First-principles data

Bi₂InO₄F in C2/m was studied in HSE06 hybrid DFT, where its computed electronic band gap equals 3.46 eV.
A 2D sheet of ordered W₀.₅Mo₀.₅S₂ in Pc (2L) was studied in HSEsol, where its computed electronic band gap equals 1.99 eV. Experiment gives W0.5Mo0.5S2 (alloy, P63/mmc) an optical gap of 1.87 eV (1 layer, reflectance contrast at room temperature).
HfZrAg in P4/nmm was studied in HSE06 hybrid DFT, where its computed electronic band gap equals 0.00 eV.
Within DFT (PBEsol), the (100) surface of Ta2VSi2 in P4/mbm (9.7 Å film) is found to have a computed electronic band gap of 0.00 eV.
The (110) surface of TiPt2Zn2 in C2/m (9.8 Å film) was studied in HSEsol, where its computed electronic band gap equals 0.00 eV.
Within rev-vdW-DF2, Pt₃TeS₅ in Cm is found to have a computed electronic band gap of 0.00 eV.
The (10-10) surface of Hf3Rh2PdAl3 in P-62m (18.5 Å film) was studied in HSE06 hybrid DFT, where its computed electronic band gap equals 0.00 eV.
Within HSE06 hybrid DFT, the Th₂Pd₂In (100) surface in P4/mbm (7.8 Å thick layer) is found to have a computed electronic band gap of 0.00 eV.
Within HSE06 hybrid DFT, Ba₂Ca₂SbBiS in I4mm is found to have a computed electronic band gap of 1.08 eV.
Within DFT (PBEsol), the (10-11) surface of Mn3Sb2 in R-3m (17.9 Å film) (remark: doubtful) is found to have a computed electronic band gap of 0.00 eV.
Within N12, CsRb₂Au₃SbAs in Cm is found to have a computed electronic band gap of 1.25 eV.
Within r2SCAN meta-GGA, a (100)-cut slab of CuGa₂AsTe₂ (≈10-Å-thick layer with the outermost As substituted by Sb, indices in the ordered crystal's lattice basis) (remark: doubtful: so small a gap may close between the k-points) is found to have a computed electronic band gap of 0.03 eV.
the MgY₂Au (110) surface in P4/mmm (12.9 Å thick layer) was studied in HSE06 hybrid DFT, where its computed electronic band gap equals 0.00 eV.
Within WC, Cd₄O₂SeS in I-4 is found to have a computed electronic band gap of 0.00 eV.
Within DFT (PBEsol), the (11-20) surface of Ni2CuAl4 in R-3m (4.1 Å film) is found to have a computed electronic band gap of 0.00 eV.
A (100)-cut slab of Pt₄NiCu₅ (≈13-Å-thick layer with the outermost Cu substituted by Ru, indices in the ordered crystal's lattice basis) was studied in HSE06 hybrid DFT, where its computed electronic band gap equals 0.00 eV.
Within HSE06 hybrid DFT, the Au₅Cu₄Ga₂ (100) surface in C2/m (12.8 Å thick layer) is found to have a computed electronic band gap of 0.00 eV.
Within r2SCAN meta-GGA, a (0001)-cut slab of Ti₆Bi₂N (≈14-Å-thick layer with the outermost Bi substituted by Sb, indices in the ordered crystal's lattice basis) is found to have a computed electronic band gap of 0.00 eV.
SrNi₂Ge in R-3m was studied in DFT (PBEsol), where its computed electronic band gap equals 0.00 eV.
A sheet of ZrSnS3Se in Pmn21 (5 layers) was studied in rVV10, where its computed electronic band gap equals 0.00 eV.
Within BEEF-vdW, MoVSe₄ in Pmma is found to have a computed electronic band gap of 0.00 eV.
MoVC2 in P-3m1 was studied in HLE17, where its computed electronic band gap equals 0.00 eV.
Within HSE06 hybrid DFT, the CaMnAsH (100) surface in P4/nmm (7.6 Å thick layer) is found to have a computed electronic band gap of 0.00 eV.
the half-Heusler NbCoGe (110) surface (18.0 Å thick layer) was studied in HISS, where its computed electronic band gap equals 0.52 eV.